Simulation summary

GaAlNAs (P3m1), (11-20) surface, 5.4 Å film; PBE; E_vac − E_CBM: 4.64 eV
LiAgF4(001) surface (P21/c), d_slab = 8.1 Å; HSE06@PBE; E_vac − E_CBM: 7.35 eV
3C-SiC (F-43m), (110) surface, 12.3 Å film, hydrogen-capped; PBEsol+D3; E_vac − E_CBM: 3.38 eV
Mg2PCl(11-20) surface (P-6m2), d_slab = 6.7 Å; LDA; E_vac − E_CBM: 3.81 eV
GaBAsSb(11-20) surface (R3m), d_slab = 7.7 Å; PBEsol; E_vac − E_CBM: 4.35 eV
Rb4HCl3(110) surface (P4/mmm), d_slab = 6.5 Å; PBE0@PBE; E_vac − E_CBM: 0.51 eV
GeS2(0001) surface (P3221), d_slab = 9.2 Å; HSE06; E_vac − E_CBM: 4.96 eV
In6Te3Se2S, nanosheet; r2SCAN (remark: doubtful); E_vac − E_CBM: 4.07 eV
AlCl3 (C2/m), nanosheet, 1L; r²SCAN+D3(BJ); E_vac − E_CBM: 1.97 eV
GeSb2Te4 (R3m), sheet, 1 layer; rev-vdW-DF2 (remark: doubtful); E_vac − E_CBM: 4.38 eV
Mg2SnBr6 (C2/m), sheet, 2 layers; PBE+D3(BJ); E_vac − E_CBM: 3.44 eV
InGaPSb(11-20) surface (R3m), d_slab = 8.6 Å; PBE+D3; E_vac − E_CBM: 3.96 eV
In4AlP3Sb2(010) surface (Cm), d_slab = 8.5 Å; r²SCAN+D3(BJ)-ATM; E_vac − E_CBM: 3.86 eV
Mg3P2(111) surface (Pn-3m), d_slab = 7.0 Å; PBE; E_vac − E_CBM: 2.91 eV
α-GeSe (Pnma), sheet, 4 layers; LDA; E_vac − E_CBM: 3.95 eV; vs measured: GeSe (Pnma): electron affinity = 4.27 eV (ionisation energy less the band gap)
In2GaP3(010) surface (Imm2), d_slab = 12.1 Å; PBEsol; E_vac − E_CBM: 3.95 eV
MoSTe, nanosheet; PBE (remark: doubtful); E_vac − E_CBM: 3.37 eV
ordered In0.5Al0.5N(010) surface (Pna21), d_slab = 13.3 Å; PBEsol; E_vac − E_CBM: 4.31 eV
ordered PbS0.5Se0.5(11-20) surface (R3m), d_slab = 4.2 Å; HSE06@PBE; E_vac − E_CBM: 2.99 eV
Sn3Ge (P3m1), (11-20) surface, 9.1 Å film, hydrogen-capped; PBE; E_vac − E_CBM: 4.14 eV
Ga4GeS8(110) surface (C2/m), d_slab = 7.0 Å; PBE+D3(BJ) (remark: doubtful: the cells may differ in a second way, such as a distortion that only some of them made, so their differences needn't come from the stated change); E_vac − E_CBM: 4.32 eV
BN (P-6m2), nanosheet, number of layers: 5; LDA; E_vac − E_CBM: 1.80 eV; vs measured: BN (cubic, F-43m): electron affinity = -0.3 eV
Te8Se(100) surface (C2), d_slab = 11.1 Å; LDA; E_vac − E_CBM: 4.44 eV
CoSbS (P213), (001) surface, 11.5 Å film; PBEsol; E_vac − E_CBM: 4.60 eV
Sn2CGe (R3m), (11-20) surface, 5.9 Å film; revPBE; E_vac − E_CBM: 4.04 eV
SnMgO2 (Aem2), nanosheet, number of layers: 2; HSE06@PBE; E_vac − E_CBM: 3.43 eV
gamma-Y2Si2O7 (P21/c), (010) surface, 16.2 Å film; HSE06@PBE; E_vac − E_CBM: 1.91 eV
BeZn2S3(11-20) surface (P3m1), d_slab = 5.5 Å; HSE06@PBE; E_vac − E_CBM: 3.42 eV
MoS2, neutral S-on-Mo antisite in a sheet, in-plane strain εxx = εyy = +1.5%, 36 atoms per cell; PBE; E_vac − E_CBM: 4.99 eV
6R-PbI2, nanosheet, number of layers: 2; rev-vdW-DF2; E_vac − E_CBM: 4.02 eV
Te2GeO6(010) surface (P21/c), d_slab = 13.7 Å; HSE06@PBE; E_vac − E_CBM: 3.85 eV
ordered Si0.5Ge0.5(010) surface (Cm), 4.0 Å film with H-terminated surfaces; HSEsol; E_vac − E_CBM: 2.77 eV